Simulation summary

At the PBEsol level, CdZnSe2 (R3m) shows a lowest zone-center optical phonon frequency (negative if imaginary) of 41.23 cm-1.
At the PBE level, GeO₂ (I4₁/amd) shows a total energy with respect to the C2/c structure of -27.39 meV per atom.
At the r2SCAN level, Mn2Fe3Co3 (Pmm2) (+1.2% uniaxial strain along [100]) shows a calculated band-gap energy of 0.0 eV.
At the PBEsol level, K₃ScF₆ (Fm3̄m) (on the lattice of K3GaF6) shows a conduction-band effective mass of 0.57 m_0.
At the r2SCAN level, Rh (Fm-3m) shows an atomic volume of 14 Å³/atom. When Rh (Fm-3m) is measured, the volume is 13.75 Å³/atom (diffraction).
According to PBEsol, CeB₃C₃ (R3m) (+1.5% biaxial strain in the (0001) plane) has an E(ε) − E(0) of 2.178 meV per atom and an average in-plane stress (σ_xx + σ_yy)/2 (tensile > 0) of 2.209 GPa.
At the PBE+U level, TlCrSe2O8 (C2/m) shows an atomic volume of 16 Å³/atom.
According to PBE, YScN₂ (P4/mmm) (-4.5% uniaxial strain along [100]) has an E(ε) − E(0) of 28.92 meV per atom and a σ (uniaxial, tension positive) of -15.86 GPa.
At the PBE level, InGaAl₂N₄ (Pm) shows a shortest In nearest-neighbour distance of 2.106 angstrom and a largest In–ligand distance in the first coordination shell of 2.171 angstrom.
According to AM05, PbSi3C2Ge2 (Cmm2) (remark: doubtful: it includes the strain energy of another functional's geometry) has a ΔE_f of 0.5 eV per atom.
At the SevenNet-0 (machine-learned potential) level, Sn₂FeNbO₆ (P4/mmm) (remark: not the ground state; without LO-TO splitting) shows a highest Γ-point phonon frequency of 614 cm-1.
According to PBE+D3(BJ), ordered Mg₀.₅Zn₀.₅I₂ (P2/m) has an avg. NN distance at the I site (3 neighbors) of 2.876 angstrom.